Within r²SCAN, InAl4AsSb4 (R3m) is found to have a calculated density of 4.466 g/cm³, an average distance from each atom to its closest neighbor of 2.629 angstrom, an a-axis length of 4.350 angstrom, a unit cell dimension c of 53.41 angstrom and a mean distance between the aluminum site and the 4 closest atoms of 2.644 angstrom.
V5Cu (Cmmm) was studied in r²SCAN, where its calculated density equals 6.774 g/cm³, its average distance from each atom to its closest neighbor equals 2.539 angstrom, its a-axis length equals 4.182 angstrom, its b equals 9.061 angstrom, its unit cell dimension c equals 4.118 angstrom and its mean distance between the copper site and the 8 closest atoms equals 2.579 angstrom.
low-cristobalite AlPO4 (C222_1) was studied in r²SCAN, where its calculated density equals 2.300 g/cm³, its average distance from each atom to its closest neighbor equals 1.562 angstrom, its a-axis length equals 7.092 angstrom, its b equals 7.104 angstrom, its unit cell dimension c equals 6.990 angstrom and its average distance between Al and its 4 nearest neighbours equals 1.739 angstrom. As measured, it has a density of 2.28 g/cm³ (orthorhombic (pseudotetragonal), calculated from X-ray cell) and a = 7.103, b = 7.096, c = 7.011 Å (orthorhombic alpha-cristobalite type, C2221 setting, powder XRD, on the paper's own axes).
RhPt (Pm-3m) was studied in r²SCAN, where its calculated density equals 16.71 g/cm³, its average distance from each atom to its closest neighbor equals 2.679 angstrom, its a-axis length equals 3.094 angstrom and its mean distance between the platinum site and the 8 closest atoms equals 2.679 angstrom.
TiHfZr2 (Cmmm) was studied in PBEsol, where its calculated density equals 8.182 g/cm³, its average distance from each atom to its closest neighbor equals 3.080 angstrom, its a-axis length equals 6.174 angstrom, its b equals 8.677 angstrom, its unit cell dimension c equals 3.097 angstrom and its mean distance between the titanium site and the 12 closest atoms equals 3.084 angstrom.
Within r²SCAN, MgZn3Te4 (P-43m) (-1.5% biaxial strain in the (110) plane) is found to have a calculated density of 5.175 g/cm³, an average distance from each atom to its closest neighbor of 2.651 angstrom, a d_min(Mg–first shell) of 2.740 angstrom, a longest Mg bond length in the first coordination shell of 2.751 angstrom and an out-of-plane strain normal to (110) of 1.202 %.
Within r²SCAN, Lu2Si2O7 (C2/m) is found to have a calculated density of 6.238 g/cm³, an average distance from each atom to its closest neighbor of 1.731 angstrom, an a-axis length of 6.758 angstrom, a b of 8.831 angstrom, a unit cell dimension c of 4.727 angstrom and a lattice angle β of the conventional cell of 102.1 degrees. In experiments on it, the density is 6.23 g/cm³ (thortveitite type, monoclinic) and a = 6.762, b = 8.835, c = 4.711 Å (293 K, X-ray diffraction, on the paper's own axes).
Within r²SCAN, HfPd2Mn (I4/mmm) is found to have a calculated density of 11.44 g/cm³, an average distance from each atom to its closest neighbor of 2.812 angstrom, an a-axis length of 4.105 angstrom, a unit cell dimension c of 7.687 angstrom and a mean distance between the manganese site and the 12 closest atoms of 2.842 angstrom.